Within PBEsol, germanium(IV) sulfide (GeS2) (No. 43) (under +4.5% shear between [001] and [010]) is found to have a min. optical phonon freq. at Γ (imag. as negative) of 27.71 cm^-1, a direction-averaged optical dielectric constant of 4.755 and an isotropically averaged refractive index n(λ → ∞) of 2.180. In experiments on unstrained GeS2 (orthorhombic, Fdd2), the refractive index is 2.25 (single crystal, least principal value, yellow light).
AgAuCuPSe4 (No. 82) was studied in HSE06 (remark: doubtful), where its harmonic average of the effective mass of holes over crystal directions equals 0.249 m₀.
KGaSe2 (No. 140) was studied in HISS (remark: without LO-TO splitting), where its highest optical phonon frequency at Γ equals 289 cm^-1.
Within BEEF-vdW, VZrCN (No. 129) is found to have a density of states within about 0.2 eV of the Fermi energy of 0.482 states/eV per atom.
Within PET-OMAD-S (machine-learned potential), RbLiWO4 (No. 82) ([001] axis strained by -3.6%, remaining dimensions unchanged) is found to have a min. optical phonon freq. at Γ (imag. as negative) of 82.57 cm^-1.
Within revTPSS, TaNbSi2C4 (P3m1) (remark: doubtful: the average over energy may be far from the value at the Fermi level itself, and can even change the other way) is found to have a density of states within about 0.2 eV of the Fermi energy of 0.321 states/eV per atom.
B2 titanium monoaluminide (No. 221) was studied in LDA (remark: doubtful: it includes the strain energy of another functional's geometry), where its E_f equals -0.28 eV atom⁻¹. When TiAl (P4/mmm) is measured, the formation enthalpy is -72.81 kJ/mol.
ordered InTe0.5Se0.5 (No. 99) was studied in HSE06 (remark: without LO-TO splitting), where its highest optical phonon frequency at Γ equals 147 cm^-1.
NbPtSi (P4/nmm) was studied in r2SCAN, where its E_f equals -0.69 eV atom⁻¹.
RuMo2Al (Ama2) was studied in PBEsol, where its ρ(300 K) equals 32.1 μΩ cm.
Within PBEsol, RuCoAl (No. 63) (ε_biax = -0.8% in the (001) plane) (remark: without LO-TO splitting) is found to have a highest optical phonon frequency at Γ of 415 cm^-1.
Within HSE06, Ni3Ag (No. 221) (lattice parameters set to Ni3In values) is found to have a density of states within about 0.2 eV of the Fermi energy of 0.636 states/eV per atom, a spin polarization ratio near the Fermi energy of -71.55 % and a maximum atom-resolved spin moment of 0.837 Bohr magnetons.
ErOF (P4/nmm) was studied in HSE06, where its calculated VBM–CBM gap equals 4.35 eV.
MgSn3 (No. 221) was studied in LDA (remark: doubtful), where its density of states within about 0.2 eV of the Fermi energy equals 0.513 states/eV per atom and its avg. Fermi velocity vF equals 8.237 10⁵ m/s.
Within r2SCAN, TaN (P-62m) is found to have a density of states within about 0.2 eV of the Fermi energy of 0.086 states/eV per atom, an orientationally averaged unscreened plasma frequency of 3.248 eV, an intraband plasma frequency ωp (E ∥ ab) of 3.260 eV, an intraband plasma energy for polarisation parallel to the c axis of 3.224 eV, a direction-averaged ρλ of 36.11 10⁻¹⁶ Ω m² and a product of resistivity and electron mean free path in the ab plane of 34.75 10⁻¹⁶ Ω m².
HfIr7 (Fm-3m) was studied in r2SCAN+SOC, where its E_f equals -0.40 eV atom⁻¹.